{"compound": "zinc-blende InP", "space_group": "F-43m", "method": "SCAN", "average volume per atom [Å^3/atom]": 25, "measured": "volume 25.41 Å³/atom (diffraction)"}
{"compound": "Al3 As2 P1", "space_group": "P3m1, trigonal", "method": "vdW-DF-C09", "average volume per atom [Å^3/atom]": 23}
{"compound": "Ga1 In1 N2", "space_group": "R3m, rhombohedral", "method": "DFT (PBE)", "average volume per atom [Å^3/atom]": 14}
{"compound": "B2 rhodium aluminide", "system": "-0.5% uniaxial deformation along [111]", "method": "DFT (PBEsol)", "average volume per atom [Å^3/atom]": 13}
{"compound": "rutile-type ruthenia", "system": "+1% uniaxial deformation along [001]", "method": "GFN1-xTB (tight binding)", "average volume per atom [Å^3/atom]": 11, "measured": "unstrained RuO2 (P42/mnm): volume 10.46 Å³/atom (diffraction)"}
{"compound": "alpha-germanium(II) telluride", "space_group": "R3m, rhombohedral", "system": "(0001)-plane biaxial strain: -2%", "method": "PW91", "average volume per atom [Å^3/atom]": 27, "measured": "unstrained GeTe (Fm-3m): volume 27.16 Å³/atom (diffraction)"}
{"compound": "C54 titanium disilicide", "space_group": "Fddd, orthorhombic", "system": "-0.75% uniaxial deformation along [010]", "method": "DFT (PBEsol)", "average volume per atom [Å^3/atom]": 14, "measured": "unstrained TiSi2 (Fddd): volume 14.14 Å³/atom (diffraction)"}
{"compound": "C1 N1 Nb1 W1", "space_group": "P3m1, trigonal", "method": "revPBE", "average volume per atom [Å^3/atom]": 11}